Calculations on TiFeB2 (Pmn21) with DFT (PBE) (remark: not the ground state) yield a volume per atom of 9.2 Å³ per atom. With MACE-MPA-0+D3(BJ) (machine-learned potential), we obtain for cubic AlSb a volume per atom of 28.9 Å³ per atom. Experimentally, it has a volume of 28.86 Å³/atom (diffraction). With DFT (LDA), we obtain for the (100) surface of Te (Cmmm) (6.8-Å-thick slab) (remark: doubtful) a density of states within about 0.2 eV of the Fermi energy of 0.369 states/eV per atom. Calculations on a Ga-for-Zn substitution (site 1 of 5) in ordered ZnS<sub>0.2</sub>Se<sub>0.4</sub>Te<sub>0.4</sub> (Imm2) (doped with 10% gallium) with DFT (r2SCAN) yield a lattice parameter a of 4.192 Å, a unit-cell parameter b of 4.107 Å, a lattice parameter c of 28.71 Å, a mean dopant-site bond length (CN = 4) of 2.545 Å and a ΔV/V (per-atom volumes) of 1.786 %. With PET-MAD-S 1.6 (machine-learned potential), we obtain for a sheet of Sn2Si2S4Te3Se a heat of formation of -0.22 eV/atom. Calculations on BiSbO<sub>2</sub>Br<sub>2</sub> (Imma) with PBE+D3(BJ) yield a bulk modulus of 40 GPa. With PET-OMat-S (machine-learned potential), we obtain for the (001) surface of ZrTi2N3 (Immm) (9.3 Å film) a surface energy of 2.75 J m-2. Calculations on Nb<sub>2</sub>V<sub>2</sub>CN<sub>3</sub> (Cm) with PET-MAD-S 1.6 (machine-learned potential) (remark: without LO-TO splitting) yield a top zone-centre optical mode of 698 cm-1. Calculations on ordered Al<sub>0.75</sub>Ga<sub>0.25</sub>As<sub>0.5</sub>Sb<sub>0.5</sub> (Pm) with DFT (r2SCAN) yield a mean bond length at the Ga site for 4-fold coordination of 2.568 Å and a mean bond length at the Al site for 4-fold coordination of 2.569 Å. With MACE-MPA-0 (machine-learned potential), we obtain for Fe<sub>3</sub>Ag intermetallic (Pm-3m) a VRH shear modulus G of 50.08 GPa, an E<sub>VRH</sub> of 135.5 GPa, a highest zone-center phonon frequency of the computed cell of 229.0 cm-1, a mixing energy relative to Ag and Fe in the Fm-3m structure of 256.2 meV per atom, a ν (Hill average) of 0.353 and a speed of sound (longitudinal, polycrystalline) of 5.097 km s⁻¹. Calculations on fcc Ca (Fm-3m) with DFT (LDA) yield a density of states within about 0.4 eV of the Fermi energy of 1.119 states/eV per atom, a VRH shear modulus G of 9.92 GPa, an E<sub>VRH</sub> of 26.02 GPa, a C<sub>11</sub> of 27.02 GPa, a C<sub>12</sub> of 20.99 GPa and a C<sub>44</sub> of 20.73 GPa. Experimentally, it has a shear modulus of 7.85 GPa (348 K), a Young's modulus of 20.59 GPa, a C11 of 27.8 GPa (inelastic neutron scattering), a C12 of 16 GPa (single crystal) and a C44 of 14 GPa (single crystal). With DFT (PBEsol), we obtain for LuAuSn intermetallic (F-43m) a volume per atom of 23.5 Å³ per atom. In experiments on it, the volume is 23.58 Å³/atom (diffraction). With revPBE, we obtain for the (11-20) surface of ordered Ga<sub>0.6</sub>Al<sub>0.4</sub>P (R3m) (5.8-Å-thick slab) an electron affinity of 4.77 eV. With DFT (PBE), we obtain for a two-dimensional crystal of chromium chloride (CrCl<sub>3</sub>) a maximum site-projected spin moment of 2.694 μ_B and a mean in-plane stiffness (2D Young's modulus) of 34.92 N/m. Calculations on the (001) surface of β-Li<sub>2</sub>SO<sub>4</sub> (P2<sub>1</sub>/c) (8.0-Å-thick slab) with DFT (PBE) yield an electron affinity of 1.25 eV. Calculations on the (110) surface of NbCo<sub>2</sub>Al intermetallic (P4/mmm) (4.0-Å-thick slab) with DFT (PBEsol) (remark: doubtful: it includes the strain energy of another functional's geometry) yield a surface energy of 2.49 J m-2.